Nb3Pd (Pm-3n) was studied in PBEsol+DMFT, where its largest paramagnetic-state d-shell local moment at long times equals 0.146 μB, its instantaneous d-shell moment (maximum over sites) equals 1.755 μB and its quasiparticle mass enhancement factor m*/m$_b$ equals 1.150.
Within CHGNet 0.3.0 (machine-learned potential), FeB (Cmcm) (under +2.25% shear between [100] and [001]) (remark: without LO-TO splitting) is found to have a maximum zone-center phonon frequency (no LO-TO splitting) of 628 cm-1.
CuZr$_2$H$_2$ (I4/mmm) was studied in hybrid DFT (HSE06) (remark: doubtful: it relaxed to a cell whose proportions differ from the given one's by over 8%), where its ΔE$_f$ equals -0.4 eV atom⁻¹.
When unstrained InSe (P-6m2) is measured, the highest zone-centre phonon is 226 cm⁻¹ (Raman scattering). Within vdW-DF2, epsilon-InSe (P-6m2) (under +3.38% shear between [1-100] and [0001]) (remark: without LO-TO splitting) is found to have a maximum zone-center phonon frequency (no LO-TO splitting) of 196 cm-1.
Experimentally, V0.25Cr0.75S1.5 (alloy, R-3) has a saturation moment per atom of 0.092 μB (5 K, SQUID). Within GAM, Cr$_3$VS$_6$ (R-3) (remark: not the ground state) is found to have a magnetic moment of 1.1 μ_B/atom.
WNbMo4 (P-3m1) was studied in DFT (r2SCAN) (remark: without LO-TO splitting), where its maximum zone-center phonon frequency (no LO-TO splitting) equals 253 cm-1.
Within AM05, NbTiC$_2$ (R-3m) is found to have a density of electronic states g(E) within roughly 0.2 eV on either side of the Fermi level of 0.308 states/eV per atom and an average v$_F$ of 6.263 10⁵ m/s.
Zn$_4$Be$_2$Se$_4$STe (P1) was studied in SCAN+rVV10, where its effective mass of electrons equals 0.20 mₑ.
VCu$_2$TeS$_3$ (Cm) ((001)-plane biaxial strain: +1.5%) was studied in HISS+SOC, where its density of electronic states g(E) within roughly 0.2 eV on either side of the Fermi level equals 0.394 states/eV per atom.
Measurements on FeBiO3 (R3c) find a volume of 12.36 Å³/atom (296 K, diffraction). FeBiO$_3$ (Pm) was studied in hybrid DFT (HSE06) (remark: not the ground state), where its volume per atom equals 14 A^3/atom.
PbSnGe$_2$ (Pmc2$_1$) (+1.6% equibiaxial strain in (001), other strain components zero) was studied in DFT-PBEsol (remark: without LO-TO splitting), where its maximum zone-center phonon frequency (no LO-TO splitting) equals 210 cm-1.
ZrHfTl$_2$S$_4$Cl$_2$ (Pm) was studied in BEEF-vdW, where its volume per atom equals 28 A^3/atom.
Within hybrid DFT (HSE06), ScYN$_2$ (C2/m) is found to have a volume per atom of 13 A^3/atom.
Within DFT (r2SCAN), ordered ScSb$_{0.5}$As$_{0.5}$ (R-3m) is found to have a volume per atom of 23 A^3/atom.
Within DFT-PBEsol, CGeSi4 (Cm) is found to have a wavenumber of the lowest-lying optical phonon at the Brillouin zone centre (negative if imaginary) of 99.51 cm-1.
LiTa$_2$ (P2$_1$/m) was studied in DFT-PBEsol, where its wavenumber of the lowest-lying optical phonon at the Brillouin zone centre (negative if imaginary) equals 43.74 cm-1.
SnLaRbBr$_6$ (P312) ((11-20)-plane biaxial strain: +1%) was studied in DFT-PBEsol, where its calculated energy gap equals 3.1 eV.
ErNaSe$_2$ (R-3m) was studied in HSE12s, where its maximum local spin moment equals 3.018 μB.
Within DFT (LDA), Al$_3$In$_2$P$_2$As$_3$ (R3m) is found to have an effective mass of electrons of 0.35 mₑ.
Ga$_2$InSb$_3$ (Pmm2) was studied in PET-MAD-S 1.6 (machine-learned potential), where its bulk modulus K equals 45 GPa.
Within DFT (r2SCAN), Cs2SnCl4I2 (I4/mmm) is found to have an effective mass of electrons of 0.45 mₑ.
Within DFT-PBEsol, WSr$_2$CO$_6$ (P-1) is found to have a ΔE$_f$ of -1.7 eV atom⁻¹.
Within SCAN, ZnHg$_2$PbTe$_3$S (Pmm2) (remark: doubtful: it includes the strain energy of another functional's geometry) is found to have an alloy formation enthalpy from the Pmm2 parent compounds PbHg$_2$ZnTe$_4$ and PbHg$_2$ZnS$_4$ of 14.02 meV atom⁻¹.
MnCr$_2$Ti (F-43m) was studied in DFT-PBEsol, where its density of electronic states g(E) within roughly 0.2 eV on either side of the Fermi level equals 0.658 states/eV per atom, its average v$_F$ equals 4.159 10⁵ m/s, its modulus of rigidity (Hill average) equals 93.61 GPa, its E$_{VRH}$ equals 248.1 GPa, its elastic tensor component C$_{11}$ equals 441.5 GPa and its elastic tensor component C$_{12}$ equals 134.1 GPa.